{"formula": "YSc2In2N5", "sg": "R-3m, #166", "case": "(11-20) plane strained biaxially by +0.5%", "xc": "GGA-PBEsol", "calculated bandgap [eV]": 1.2}
{"formula": "β-quartz SiO2", "xc": "r²SCAN", "remark": "doubtful: it includes the strain energy of another functional's geometry", "energy difference ΔE with respect to the Cmcm phase [meV atom⁻¹]": -12.66}
{"formula": "K3CoF6", "sg": "Fm-3m, #225", "case": "(001) plane strained biaxially by +4.5%", "xc": "GGA-PBE", "net magnetic moment μ [Bohr magnetons per atom]": 0.4}
{"formula": "CdZnAsCl", "sg": "R3m, #160", "case": "at a pressure of 1 GPa", "xc": "PET-MAD-S 1.6 (machine-learned potential)", "volume per atom [Å3/atom]": 25}
{"formula": "MnFeNi6", "sg": "P4/mmm, #123", "xc": "GGA-PBEsol", "formation energy from the elements [eV/atom]": -0.1}
{"formula": "t-HfO2", "xc": "DFT-LDA", "remark": "doubtful: it includes the strain energy of another functional's geometry", "energy difference ΔE with respect to the P21/c phase [meV atom⁻¹]": 40.12}
{"formula": "cubic perovskite KNiF3", "case": "(001) plane strained biaxially by -3%", "xc": "SevenNet-l3i5 (machine-learned potential)", "highest Γ-point phonon frequency of the simulation cell [cm-1]": 511.7, "elastic strain energy [meV atom⁻¹]": 13.10, "average of the two in-plane principal stresses (tension taken as positive) [GPa]": -5.559}
{"formula": "layered perovskite Sr2RuO4", "sg": "I4/mmm", "case": "-1.5% biaxial strain in the (001) plane", "xc": "GGA-PBEsol", "a-axis length [Å]": 3.773, "unit-cell edge length c [Å]": 12.80, "crystallographic density D_x [g cm⁻³]": 6.200, "average nearest-neighbour interatomic distance [Å]": 2.096, "distance from strontium to the closest atom in its first coordination shell [Å]": 2.424, "d_max from Sr to its first coordination shell [Å]": 2.676, "lab value": "unstrained Sr2RuO4 (K2NiF4 type, I4/mmm): density 5.911 g/cm³; unstrained Sr2RuO4 (K2NiF4 type, tetragonal, I4/mmm): a = 3.871, c = 12.74 Å (powder, diffraction)"}
{"formula": "Ca6Mn5O15", "sg": "R32", "xc": "PBE+U", "volume per atom [Å3/atom]": 12}
{"formula": "Mg6WSeO12", "sg": "R-3, #148", "xc": "GGA-PBEsol", "crystallographic density D_x [g cm⁻³]": 4.732, "average nearest-neighbour interatomic distance [Å]": 1.909, "a-axis length [Å]": 8.503, "unit-cell edge length c [Å]": 10.10, "⟨d⟩ from the Se site to its 6 NNs [Å]": 1.820}
{"formula": "HfGeO4", "sg": "Cmmm", "xc": "MACE-MPA-0 (machine-learned potential)", "VRH shear modulus G [GPa]": 104.3, "aggregate Young's modulus Y (VRH) [GPa]": 265.4, "ν_VRH": 0.273, "polycrystalline longitudinal sound velocity [km s⁻¹]": 6.545, "isotropic aggregate V_S [km s⁻¹]": 3.659, "elastic Debye temperature θ_D [K]": 542.0}
{"formula": "Sr2TiSi2O8", "sg": "P4bm", "xc": "rigid-ion Morse (force field)", "volume per atom [Å3/atom]": 14, "lab value": "volume 13.38 Å³/atom (293 K, diffraction)"}
{"formula": "GeInSbSe4", "sg": "I-4m2", "xc": "GGA-PBEsol", "volume per atom [Å3/atom]": 25}
{"formula": "B2 AlCo", "sg": "Pm-3m", "xc": "GGA-PBE", "remark": "doubtful", "average band velocity magnitude at E_F [10⁵ m/s]": 2.836, "single-crystal elastic constant C11 [GPa]": 280.6}
{"formula": "HfVN2", "sg": "P4/mmm", "case": "spins ferromagnetic", "xc": "DFT-LDA", "net magnetic moment μ [Bohr magnetons per atom]": 0.0}
{"formula": "Ge3Hf3N8", "sg": "P-6, #174", "xc": "GGA-PBEsol", "a-axis length [Å]": 8.514, "unit-cell edge length c [Å]": 3.253, "crystallographic density D_x [g cm⁻³]": 7.037, "average nearest-neighbour interatomic distance [Å]": 1.905, "distance from hafnium to the closest atom in its first coordination shell [Å]": 2.006, "d_max from Hf to its first coordination shell [Å]": 2.077}
{"formula": "LaMnSi2", "sg": "Cmcm, #63", "xc": "RPBE", "DOS within ~0.2 eV of E_F [states/eV per atom]": 0.381, "near-E_F spin polarization [%]": -17.90, "largest local magnetic moment (spin contribution) [Bohr magnetons]": 1.932, "lab value": "ordered moment 2.07 μB (TbFeSi2 type, for Mn, neutron diffraction)"}
{"formula": "CoNiGeSi", "sg": "P21, #4", "case": "(100) plane strained biaxially by -1%", "xc": "PW91", "remark": "doubtful: it includes the strain energy of another functional's geometry", "elastic strain energy [meV atom⁻¹]": 1.870}
{"formula": "TaNbVN3", "sg": "P3m1, #156", "case": "uniaxial strain ε = +2% along [1-100]", "xc": "MS2", "DOS within ~0.2 eV of E_F [states/eV per atom]": 0.091}
{"formula": "IrMoO5", "sg": "Amm2, #38", "xc": "PET-OMat-S (machine-learned potential)", "volume per atom [Å3/atom]": 13}
{"formula": "rock-salt TaC", "sg": "Fm-3m", "xc": "AM05", "volume per atom [Å3/atom]": 11, "lab value": "volume 11.04 Å³/atom (diffraction)"}
{"formula": "MoSSe", "case": "free-standing 2D crystal, in-plane ε_xx = ε_yy = -1%", "xc": "r²SCAN", "remark": "without LO-TO splitting", "top zone-centre optical mode [cm-1]": 429}
{"formula": "ScAlN2", "sg": "Cm", "case": "on the lattice of ScGaN2", "xc": "DFT-LDA", "calculated minimum direct band gap [eV]": 2.818}
{"formula": "GaAl5N6", "sg": "P3m1, #156", "xc": "GGA-PBEsol", "volume per atom [Å3/atom]": 11}